Simulation summary

With DFT-r2SCAN, we obtain for a neutral Te-on-Cd antisite (site 2 of 4) in Cd4Zn4Se7Te [Pm] (32-atom cell, from the pure elements) a formation enthalpy of 3.1 eV.
With rMS-RPBEl, we obtain for GaTi4SiC2 [P-6m2] a mean density of states in a window of roughly ±0.4 eV centred on EF of 0.361 states/eV per atom.
Calculations on substitutional zirconium on the calcium site (Zr_{Ca}) in Al2LaCaSi2 [P-3m1] (on 1 of 4 sublattice sites) with DFT-HSE06 yield a ΔE_sub of -0.1 eV.
With DFT-PBEsol, we obtain for Ta2Si3Ge [Amm2] a cell volume per atom of 15 Å3/atom.
Calculations on Pd substituting for Ru in RuCo2NiAl4 [P4/mmm] (1 in 4) with DFT-PBEsol yield a mean density of states in a window of roughly ±0.4 eV centred on EF of 0.447 states/eV per atom.
Calculations on substitutional carbon on the zinc site (C_{Zn}) (site 2 of 2) in 4H-zinc monosulfide (on 1 of 16 sublattice sites) with DFT-HSE06 yield a calculated largest eigenvalue gap in the neighborhood of the Fermi level of 1.688 eV and a calculated energy gap between occupied and unoccupied states of 1.688 eV. As measured, undoped ZnS (4H, P63mc) has a band gap of 3.85 eV.
Calculations on substitutional iron on the silver site (Fe_{Ag}) in silver gallium ditelluride (AgGaTe2) [I-42d] (on 1 of 8 sublattice sites) with r²SCAN+rVV10 yield a ΔE_sub of 0.8 eV.
With MS0, we obtain for a thin film exposing the (010) face of Pt2W (thickness ≈ 8 Å, Au substituted for the outermost Pt) a mean density of states in a window of roughly ±0.2 eV centred on EF of 0.869 states/eV per atom.
Calculations on a neutral Ga-on-As antisite in InGa4As2Sb3 [Cm] (30-atom cell, from the pure elements) with DFT-HSE06 (remark: doubtful: it includes the strain energy of another functional's geometry) yield a formation enthalpy of 2.0 eV.
Calculations on CuPd6Pt [P4/mmm] with DFT-r2SCAN yield an a-axis lattice constant of 3.877 Å and a cell length c of 7.750 Å.
With DFT-HSE06, we obtain for a neutral lead-on-selenium antisite (Pb_{Se}) in Pb7S2Se2Te3 [P-1] (28-site supercell) a calculated largest eigenvalue gap in the neighborhood of the Fermi level of 0.303 eV and a calculated energy gap between occupied and unoccupied states of 0.000 eV.
Calculations on a (11-20)-oriented surface of Cu2NiCo [R-3m] (4.9 Å slab) with optB88-vdW (remark: doubtful: it includes the strain energy of another functional's geometry) yield a surface energy σ of 2.4 J/m2.
Calculations on VCo2Si2 [I4/mmm] with HISS yield a calculated energy band gap of 0.0 eV.
With DFT-HSE06, we obtain for a neutral Sn vacancy (site 2 of 2) in Ba2Sn3S8 [C2/m] (26-atom cell) an average outward breathing displacement of the defect's nearest neighbours of 0.123 Å and a maximum atomic displacement in the host lattice of 1.057 Å.
Calculations on Pt substituting for Cu in Ca3Cu2 [P4/mbm] (1 in 12) with r²SCAN-L (remark: doubtful: it includes the strain energy of another functional's geometry) yield a ΔE_sub of -2.1 eV.
Calculations on substitutional sodium on the lithium site (Na_{Li}) (site 2 of 2) in defect antifluorite CoLi6O4 (on 1 of 24 sublattice sites) with r²SCAN+rVV10 yield a total spin magnetic moment of the cell of 12 μ_B and a largest local magnetic moment (spin contribution) of 2.476 μ_B.
With DFT-r2SCAN, we obtain for Zn4AuSr2Ge3 [C222] an a-axis lattice constant of 6.073 Å, a b-axis lattice constant of 6.114 Å and a cell length c of 10.86 Å.
With DFT-HSE06, we obtain for Sn4SeTe3 [P2/c] (remark: doubtful: the cell's symmetry or starting geometry may have kept it from a lower structure) a calculated energy gap between occupied and unoccupied states of 0.041 eV.
With DFT-PBEsol, we obtain for NpNaCO5 [Pmn2_1] a largest local magnetic moment (spin contribution) of 1.514 μ_B.
With DFT-HSE06, we obtain for trimagnesium dinitride (Mg3N2) [P6_3/mmc] a calculated largest eigenvalue gap in the neighborhood of the Fermi level of 2.523 eV and a calculated energy gap between occupied and unoccupied states of 2.523 eV. Experiment gives Mg3N2 (anti-bixbyite, Ia-3) a band gap of 2.8 eV.
Calculations on Pt2Nb3Ta3 [R32] with DFT-HSE06 yield a mean density of states in a window of roughly ±0.4 eV centred on EF of 0.774 states/eV per atom.
With HISS+SOC, we obtain for a 2D form of silicon monotelluride (SiTe) [Cmc2_1] (1 monolayer) an electron affinity (EA) of 3.6 eV.
With DFT (LDA), we obtain for Hf substituting for Cu in CuSiO3 [P21/m] (1 in 6) (remark: not the ground state; doubtful: the moment doesn't fit the electron count, so bands are partly filled on this k-mesh) a total spin magnetic moment of the cell of 1.611 μ_B and a largest local magnetic moment (spin contribution) of 0.438 μ_B.
Calculations on Ru3OsTi2Si2 [Pn-3m] with PET-OMAD-S (machine-learned potential) yield a cell volume per atom of 13 Å3/atom.
Calculations on a neutral tellurium-site vacancy (V_{Te}) (next to 4 Ge and 2 Sn) in SnGe3SeTe3 [Cm] (48-atom cell, μi = μi(pure element)) with PET-MAD-S 1.6 (machine-learned potential) yield a formation enthalpy of 1.8 eV.
Calculations on a neutral selenium-on-bismuth antisite (Se_{Bi}) in BiTl2LaSe4 [P2/m] (32-site supercell) with DFT-HSE06 yield a calculated energy gap between occupied and unoccupied states of 0.000 eV.
With DFT-PBEsol, we obtain for MnRb2F5 [P4/mmm] a largest local magnetic moment (spin contribution) of 3.279 μ_B. As measured, MnRb2F5 (P4/mmm) has an ordered moment of 3.3 μB (for Mn, give or take 0.1, by neutron diffraction, on a powder).
With PBEsol+DMFT, we obtain for substitutional scandium on the platinum site (Sc_{Pt}) in L12 Pt3Fe (4.17% Sc-doped) (remark: not the ground state) a long-time d-shell moment in the paramagnet (maximum over sites) of 2.887 μ_B and a largest instantaneous d-shell moment m_inst of 3.029 μ_B.
With DFT (LDA), we obtain for PbCo2Ir2GeO12 [P31m] (remark: doubtful: it includes the strain energy of another functional's geometry) a ΔEf of -1.3 eV/atom.
Calculations on MoW6 [I4/mmm] with DFT-PBEsol yield a cell volume per atom of 16 Å3/atom.
Calculations on TaSe2 [P-6m2] with mBEEF yield a mean density of states in a window of roughly ±0.4 eV centred on EF of 0.642 states/eV per atom.
Calculations on Ba3MnSb2O6 [P-3m1] with DFT-PBEsol yield a ΔEf of -2.0 eV/atom.